DFT results

We ran SevenNet-0 (machine-learned potential) on YRhCoP$_2$ in I$\bar{4}$m2 (remark: not the ground state; without LO-TO splitting) and found that its ω$_{max}$(Γ) is 360 cm-1.
When LuSnSbTe$_4$ in R3m is calculated with r²SCAN+rVV10, the mass density is 6.799 g/cm^3, the average nearest-neighbor distance is 3.015 Å, the a is 4.320 Å, the c lattice constant is 41.97 Å and the Lu-site bond length averaged over the 6 nearest neighbours is 3.033 Å.
When cristobalite-type PNO in I2$_1$2$_1$2$_1$ (-1.6% strain applied along the [100] axis) is calculated with PET-OMat-S (machine-learned potential), the strain energy per atom is 0.967 meV atom⁻¹ and the σ (uniaxial, tension positive) is -1.496 GPa.
We ran r²SCAN+SOC on TaNbSi$_3$C$_5$ in P3m1 (at p = 6 GPa) (remark: doubtful: the average over energy may be far from the value at the Fermi level itself, and can even change the other way) and found that its electronic density of states near the Fermi level (within about 0.2 eV) is 0.311 states/eV per atom.
When TiF in R-3m (-1% biaxial strain in the (0001) plane) is calculated with PBEsol+DMFT, the long-time d-shell moment in the paramagnet (maximum over sites) is 0.059 μ_B, the largest instantaneous d-shell moment m$_{inst}$ is 1.552 μ_B and the mass enhancement factor is 1.242.
We ran GGA-PBEsol on InVSe$_2$ in P$\bar{6}$m2 and found that its electronic density of states near the Fermi level (within about 0.4 eV) is 0.525 states/eV per atom.
We ran DFT-LDA on ZnAl2SnAs4 in I-42m (remark: doubtful: it includes the strain energy of another functional's geometry) and found that its E$_f$ is -0.30 eV per atom.
When NbW$_2$CN$_2$ in Cm is calculated with HSE, the electronic density of states near the Fermi level (within about 0.2 eV) is 0.262 states/eV per atom.
When Mg$_3$Ga$_2$O$_6$ in R3m is calculated with WC (remark: doubtful: it includes the strain energy of another functional's geometry), the E$_f$ is -2.34 eV per atom.
We ran r²SCAN on LaC$_2$ in Fmmm and found that its electronic density of states near the Fermi level (within about 0.4 eV) is 0.333 states/eV per atom and its largest normal-mode wavenumber at the simulation cell's Brillouin-zone center is 1688 cm-1.
We ran GGA-PBEsol on Bi2AlGaO6 in Cm and found that its static dielectric constant is 53.0.
We ran HSE on Na$_2$V$_2$Br$_5$Cl in Amm2 (remark: not the ground state; without LO-TO splitting) and found that its ω$_{max}$(Γ) is 290 cm-1.
When MgLa2Al7 in P-4m2 is calculated with PET-OMat-S (machine-learned potential), the stiffness matrix element C44 is 36.30 GPa, the Poisson's ratio (Hill) is 0.278, the isotropic aggregate V$_P$ is 5.391 km/s, the aggregate shear-wave velocity V$_S$ is 2.991 km/s and the Debye temperature from elastic wave velocities is 354.5 K.
When chalcopyrite MgSiP2 in I-42d is calculated with GGA-PBEsol, the largest normal-mode wavenumber at the simulation cell's Brillouin-zone center is 479.5 cm-1.
When NiSi$_2$ in Pnnm is calculated with DFT-LDA, the theoretical E$_{gap}$ is 0.00 eV.
We ran r²SCAN on GaAlN$_2$ in R3m (+2% biaxial strain in (10$\bar{1}$0), no Poisson relaxation) and found that its strain energy per atom is 13.23 meV atom⁻¹ and its average in-plane stress (tensile positive) is 9.323 GPa.
When Ta2Nb7 in C2/m is calculated with HSE12s, the electronic density of states near the Fermi level (within about 0.2 eV) is 1.218 states/eV per atom.
When B2 RhIn (+0.8% equibiaxial strain in (110)) is calculated with HSE, the theoretical E$_{gap}$ is 0.00 eV.
We ran r²SCAN on V2MoO8 in Cmm2 (-1.5% uniaxial strain along [010]) (remark: without LO-TO splitting) and found that its ω$_{max}$(Γ) is 1020 cm-1.
As measured, unstrained C (diamond, Fd-3m) has a highest zone-centre phonon of 1332 cm⁻¹ (single crystal, Raman). When 3R graphite (C) (+1% strain applied along the [11$\bar{2}$0] axis) is calculated with DFT-LDA (remark: without LO-TO splitting), the ω$_{max}$(Γ) is 1575 cm-1.
We ran r²SCAN+D3(BJ) on CoAsO4 in C2/m (at 2 GPa) and found that its longest Co–neighbour distance in the first coordination sphere is 1.902 Å and its volume strain ε$_V$ is -3.925 %.
We ran TM on Rb$_2$ZnGeTe$_4$ in I$\bar{4}$2m and found that its E$_f$ is -0.63 eV per atom.
When VRh$_2$Ga in Fm$\bar{3}$m is calculated with MS-PBEl, the volume per atom is 13.7 Å3/atom.
When AlAs (F-43m) is measured, the volume is 22.67 Å³/atom (diffraction). When NiAs-type AlAs is calculated with vdW-DF3-opt1, the volume per atom is 18.2 Å3/atom.